Computed values

crystal  space group  method  calculated energy band gap [eV]  experiment
RbNi3Se4  P6/mmm  r2SCAN meta-GGA  0.00  -
SbO(AsO4)  P212121  HSE06 hybrid DFT  4.09  -
LiZnBO3  C2/c  HSE06 hybrid DFT  5.48  -
HgBr  I4/mmm  HSE06+D3  2.81  -
KSnSbAs2  R3m  HSE06 hybrid DFT  0.28  -
Be7NbO9F  P2  HSE06 hybrid DFT  3.36  -
tetragonal TlInTe2  I4/mcm  HSE06 hybrid DFT  1.15  band gap = 0.86 eV (indirect)
KBa2AlTe4  I-42m  r2SCAN meta-GGA  2.11  -
Ca3Zn2As2H4  R-3m  G0W0 with spin-orbit coupling  1.55  -
BiTaBr2F6  C2  HSE06 hybrid DFT  4.19  -
Mg2Ir3Ge  P4/mmm  r2SCAN meta-GGA  0.00  -
TeO2  I2_12_12_1  r2SCAN meta-GGA  0.00  TeO2 (α, P41212): optical gap = 3.75 eV
BaZnPF  P4/nmm  r2SCAN meta-GGA  0.72  -
LiYb2Pt2  Immm  r2SCAN meta-GGA  0.00  -
CaGa2Te4  P-42m  HSE06 hybrid DFT  1.31  -
KSrF3  R3c  r2SCAN meta-GGA  6.97  -
ThRhP  P6_3/mmc  r2SCAN meta-GGA  0.00  -
Cs2SnBi2  Ibam  G0W0 with spin-orbit coupling  0.88  -
Zr2HS3Br3  Cm  DD-RSH-CAM with spin-orbit coupling  3.84  -
betaII-Li3VO4  -  DD-r²SCANH  7.56  optical gap = 3.87 eV (single crystal, UV-visible transmission edge)
NbOBr3  Ama2  HSE06 hybrid DFT  1.94  -
CdBeTe2  I-42d  vdW-DF3-opt2  1.74  -
PbCd5Ti7O20  P1  DFT-LDA  1.70  -
Sr2NbSbO6  R-3  r2SCAN meta-GGA  1.30  -